First-principles data

When BiBa$_{2}$ (I4/mmm) is calculated with r2SCAN+rVV10, the theoretical bandgap energy is 0.0 eV. When Al2TeSe (P63mc) is calculated with G0W0 with spin-orbit coupling, the theoretical bandgap energy is 2.0 eV. When orthorhombic RhSrO$_{3}$ is calculated with PBEsol, the theoretical bandgap energy is 0.0 eV. When CuZnV2O6 (P1) is calculated with r2SCAN+U, the theoretical bandgap energy is 0.5 eV. When BiLiS$_{2}$ (Pnma) is calculated with r2SCAN+rVV10, the theoretical bandgap energy is 1.6 eV. When Ge (I4$_{1}$/a) is calculated with HSE06, the theoretical bandgap energy is 0.0 eV. When K$_{3}$P$_{11}$ (Pbcn) is calculated with HSE06, the theoretical bandgap energy is 2.6 eV. We ran HSE06 on Al$_{4}$MnO$_{8}$ (P2$_{1}$/c) and found that its theoretical bandgap energy is 3.0 eV. When Sn$_{2}$MgAs$_{2}$ (C2) (spin-paired calculation) is calculated with r2SCAN+rVV10, the theoretical bandgap energy is 0.5 eV. When Fe$_{9}$Mg$_{3}$O$_{15}$N (R3m) is calculated with HSE06, the theoretical bandgap energy is 1.9 eV. When GaZrMn$_{2}$ (Fm-3m) is calculated with r2SCAN, the theoretical bandgap energy is 0.0 eV. When Ti2NbAl2 (P21/m) is calculated with r2SCAN, the theoretical bandgap energy is 0.0 eV. When Sn$_{2}$Pb$_{2}$RbCs$_{3}$ (C2) is calculated with HSE06, the theoretical bandgap energy is 1.1 eV. We ran r2SCANh on zinc-blende AlP (F-43m) and found that its theoretical bandgap energy is 2.4 eV. When it is measured, the band gap is 2.5 eV. We ran HSE06 on P2ON2F2 (Fdd2) and found that its theoretical bandgap energy is 6.7 eV. We ran r2SCAN on Ag3GaI4 (Cmcm) and found that its theoretical bandgap energy is 0.5 eV. When Sn$_{2}$Cr$_{2}$Ti$_{4}$Ge$_{3}$ (Ibam) is calculated with r2SCAN, the theoretical bandgap energy is 0.0 eV. When fluorite-type Ga$_{2}$Au is calculated with r2SCAN, the theoretical bandgap energy is 0.0 eV. In the lab, Ga2Au (Fm-3m) shows a band gap of 0 eV (CaF2 type, a metal, no gap). We ran r2SCAN on WIn$_{2}$N$_{4}$ (I-42d) and found that its theoretical bandgap energy is 2.2 eV. When Pd$_{5}$VTe (P4/mmm) is calculated with r2SCAN, the theoretical bandgap energy is 0.0 eV. We ran r2SCAN on TiCa$_{3}$OS$_{4}$ (Pca2$_{1}$) and found that its theoretical bandgap energy is 2.3 eV. We ran HSE06 on Mo$_{2}$Y$_{5}$O$_{12}$ (C2/m) and found that its theoretical bandgap energy is 1.3 eV. We ran r2SCAN on AuGe$_{2}$BO$_{6}$ (C2) and found that its theoretical bandgap energy is 2.5 eV. When bixbyite Ni$_{2}$O$_{3}$ is calculated with r2SCAN+U, the theoretical bandgap energy is 0.0 eV. We ran r2SCAN on PdCoGe (Cmcm) and found that its theoretical bandgap energy is 0.0 eV. We ran HSE06 on Cd$_{3}$MgS$_{4}$ (I-42m) and found that its theoretical bandgap energy is 2.7 eV. We ran HSE06 on wurtzite LiCl and found that its theoretical bandgap energy is 7.3 eV. Experiment gives LiCl (rock salt, Fm-3m) a band gap of 9.4 eV (mostly low-temperature values). When K3Mg2Mn4Zn6P9 (C2/m) is calculated with HSE06, the theoretical bandgap energy is 1.0 eV. When RhPS (Pca2$_{1}$) is calculated with HSE06, the theoretical bandgap energy is 2.2 eV. When FeCsO$_{2}$ (P6$_{3}$22) is calculated with r2SCAN+U, the theoretical bandgap energy is 3.7 eV. When GaHf$_{2}$Sb$_{3}$ (P-4m2) is calculated with r2SCAN, the theoretical bandgap energy is 0.0 eV. When InTlCs$_{2}$S$_{4}$ (C2) is calculated with GW (G₀W₀@r2SCAN), the theoretical bandgap energy is 3.8 eV.